(1 1 0) barium yttrium niobate surface (space group #225), 12.0-Å-thick slab
functional: PBE
average nearest-neighbour interatomic distance: 2.169 Å
height difference between the highest and lowest nuclei in the film: 11.46 Å
shortest interatomic distance: 1.840 Å

Al₂Bi₃Ga₃O₁₂ (space group #146)
functional: PBEsol
heat of formation: -1.86 eV atom⁻¹

3R-tungsten(IV) sulfide, two-dimensional (2D) nanosheet, 1 monolayer
functional: PBE+D3(BJ)
energy of cleavage: 0.55 J/m²

Hf2ZrC2N (space group P2/m)
functional: PBEsol
heat of formation: -1.38 eV atom⁻¹

NbMoS4 (space group P-6m2)
functional: r2SCAN
density of states within about 0.4 eV of the Fermi energy: 0.352 states/eV per atom

TiZrN₂ (space group #59)
functional: PET-OMat-S (machine-learned potential)
heat of formation: -1.67 eV atom⁻¹

MoTaS₄ (space group #187), +1% biaxial strain in the (0001) plane
functional: LDA
density of states within about 0.4 eV of the Fermi energy: 0.340 states/eV per atom

HgTe (space group F-43m), Bi substituting for Te, 6.25% Bi
functional: PBEsol0
remark: doubtful: the k-mesh, or the interpolation on it, may be too coarse
calculated largest energy gap near the Fermi level: 0.640 eV
calculated highest occupied to lowest unoccupied eigenvalue gap: 0.640 eV
net spin magnetization integrated over the cell: 3 μ_B
max. atomic spin moment m_s: 0.306 μ_B
measured: undoped HgTe (F-43m): band gap 0 eV (a semimetal, at an unstated temperature)

Sb₂STe₂ (space group #160)
functional: PBE+D3(BJ)
heat of formation: -0.17 eV atom⁻¹

ReMoS₂Te₂ (space group #44), phosphorus replacing sulfur (next to 1 Mo and 2 Re), x_P = 25%
functional: rSCAN
density of states within about 0.4 eV of the Fermi energy: 0.508 states/eV per atom

(0 0 1) monoclinic zirconium oxide surface (space group #14), 10.4-Å-thick slab
functional: PBEsol
E_vac − E_VBM: 7.06 eV

Ti3MoSe4Te3S (space group Pm)
functional: LDA
density of states within about 0.4 eV of the Fermi energy: 0.649 states/eV per atom

gallium monosulfide (space group #187)
functional: PBE+D3(BJ)
calculated direct band gap: 1.545 eV
measured: GaS (P63/mmc): smallest direct gap 2.92 eV (modulated reflectance at room temperature)

(1 1 0) chalcopyrite copper indium disulfide surface, 9.7-Å-thick slab
functional: HSE03
conduction band minimum below the vacuum level: 4.19 eV
measured: CuInS2 (chalcopyrite, I-42d): electron affinity 4.04 eV

GeSi₂N₄ (space group #6), neutral nitrogen vacancy (site 4 of 8), 28-atom simulation cell
functional: PBE
calculated largest energy gap near the Fermi level: 1.315 eV
calculated highest occupied to lowest unoccupied eigenvalue gap: 0.000 eV

(1 1 0) SnInNi₂ surface (space group #225), 6.7-Å-thick slab
functional: PET-OMAD-S (machine-learned potential)
surface energy: 0.73 J/m²